{"formula": "Mo2Br7Cl", "sg": "Cm", "xc": "rVV10", "formation energy from the elements [eV per atom]": -0.9}
{"formula": "Y4GeBiTe2", "sg": "P2/m", "xc": "GGA-PBEsol", "density of states within about 0.4 eV of the Fermi energy [states/eV per atom]": 0.290, "G_VRH [GPa]": 38.72, "VRH Young's modulus [GPa]": 96.80, "highest zone-center phonon frequency of the computed cell [cm^-1]": 187.2, "Poisson's ratio (Hill)": 0.250, "polycrystalline longitudinal elastic wave velocity vl [km s⁻¹]": 4.188}
{"formula": "Ba2As5P", "sg": "Cm", "xc": "rVV10", "remark": "doubtful: it includes the strain energy of another functional's geometry", "BaP3–BaAs3 mixing energy (C2/m endmembers as reference) [meV per atom]": 9.813}
{"formula": "SrPdZnGa", "sg": "R3m", "case": "Hf_Sr defect, 1/8 substitution", "xc": "r2SCAN+rVV10", "density of states within about 0.4 eV of the Fermi energy [states/eV per atom]": 0.424}
{"formula": "CaHgI2(11-20) surface", "sg": "R-3m", "case": "19.7 Å thick film", "xc": "HSE", "calculated Eg (direct) [eV]": 3.889}
{"formula": "BaZrO3", "sg": "Imma", "xc": "HISS", "remark": "doubtful", "calculated max. energy gap near EF [eV]": 5.552, "calculated HOMO-LUMO energy gap ΔEHL [eV]": 5.552, "experimental value": "BaZrO3 (perovskite, Pm-3m): band gap 5.0 eV (powder, optical spectroscopy)"}
{"formula": "CaYPt2", "sg": "P4/mmm", "case": "Va_Ca[0] defect, 32-atom cell, chemical potentials of the pure elements", "xc": "PET-OMAD-S (machine-learned potential)", "defect formation energy [eV]": 2.9}
{"formula": "CsBeCl3", "sg": "C2/m", "xc": "r²SCAN", "electron effective mass [m0]": 0.42}
{"formula": "Mg4Sc5Rh(110) surface", "sg": "P4/mmm", "case": "9.2 Å thick film", "xc": "GGA-PBEsol", "electron work function [eV]": 3.5}
{"formula": "BaSb2P", "sg": "C2/m", "xc": "WC", "calculated HOMO-LUMO energy gap ΔEHL [eV]": 0.000}
{"formula": "CaAuInGa", "sg": "C2/m", "xc": "GGA-PBEsol", "density of states within about 0.2 eV of the Fermi energy [states/eV per atom]": 0.315, "G_VRH [GPa]": 39.39, "VRH Young's modulus [GPa]": 99.39, "Poisson's ratio (Hill)": 0.262, "polycrystalline longitudinal elastic wave velocity vl [km s⁻¹]": 3.836, "vt (polycrystal) [km s⁻¹]": 2.179}
{"formula": "Hf4SSe7", "sg": "P3m1", "xc": "HSE12s", "calculated max. energy gap near EF [eV]": 1.123, "calculated HOMO-LUMO energy gap ΔEHL [eV]": 1.123}
{"formula": "Sn2SSe3", "sg": "Cm", "case": "nanosheet, 2 ML", "xc": "DFT-LDA", "calculated bandgap energy [eV]": 0.7}
{"formula": "Mg2FeTaO6", "sg": "R3", "case": "Va_Ta[0] defect, supercell size: 40 atoms", "xc": "r²SCAN", "remark": "not the ground state", "net spin magnetisation per cell [μ_B]": 15, "highest spin moment of any atom [μ_B]": 4.001}
{"formula": "IrNi2AgO6", "sg": "R3", "case": "Co substituting for Ni (3-fold site), 12.5% Co", "xc": "PBEsol+SOC", "density of states within about 0.4 eV of the Fermi energy [states/eV per atom]": 0.764, "net spin magnetisation per cell [μ_B]": 6.529, "highest spin moment of any atom [μ_B]": 1.579, "largest absolute orbital contribution to an atom's magnetic moment [μ_B]": 0.132}
{"formula": "In4Ga4As3Sb5", "sg": "Pmm2", "case": "Sn substituting for Sb (site 2 of 5), 1 in 10", "xc": "r²SCAN", "ΔE_sub [eV]": 0.7}
{"formula": "Cu2CdGeS4(100) surface", "sg": "I-42m", "case": "10.9 Å thick film", "xc": "DFT-LDA", "remark": "doubtful: it includes the strain energy of another functional's geometry", "specific surface energy [J m⁻²]": 1.1}
{"formula": "1T-Li2NiO2(0001) surface", "case": "4.9 Å thick film", "xc": "LDA+U+SOC", "magnetic moment [μB per atom]": 0.4}
{"formula": "Sc2Se(100) surface", "sg": "Pnma", "case": "3.6 Å thick film", "xc": "r²SCAN", "mean nearest-neighbor separation [Å]": 2.683, "film thickness measured between the outermost atomic centers [Å]": 3.275, "shortest interatomic distance [Å]": 2.655}
{"formula": "B2 IrAl", "sg": "Pm-3m", "case": "vanadium substituting for iridium, 1/16 substitution", "xc": "HSE", "density of states within about 0.4 eV of the Fermi energy [states/eV per atom]": 0.099, "near-EF spin polarization [%]": -2.90, "net spin magnetisation per cell [μ_B]": 2.871, "highest spin moment of any atom [μ_B]": 2.419}
{"formula": "HfTiNb2Ge2", "sg": "I4mm", "xc": "mBEEF", "density of states within about 0.2 eV of the Fermi energy [states/eV per atom]": 0.502}
{"formula": "Ga4AlAs3Sb2", "sg": "Cm", "case": "Al_i[0] defect, 30-atom cell, chemical potentials of the pure elements", "xc": "PET-MAD-S 1.6 (machine-learned potential)", "defect formation energy [eV]": 2.4}
{"formula": "Ti2VO5", "sg": "C2/c", "case": "Va_O[0] defect (next to 3 Ti and 1 V), supercell size: 32 atoms", "xc": "GGA-PBEsol", "remark": "doubtful: it relaxed to a cell whose proportions differ from the given one's by over 8%", "net spin magnetisation per cell [μ_B]": 9.755, "highest spin moment of any atom [μ_B]": 1.609}
{"formula": "YbNbO4", "sg": "I41/amd", "xc": "GGA-PBEsol", "elastic stiffness coefficient c44 [GPa]": 20.68, "Poisson's ratio (Hill)": 0.378, "polycrystalline longitudinal elastic wave velocity vl [km s⁻¹]": 5.490, "vt (polycrystal) [km s⁻¹]": 2.435, "Debye temperature from elastic wave velocities [K]": 341.2}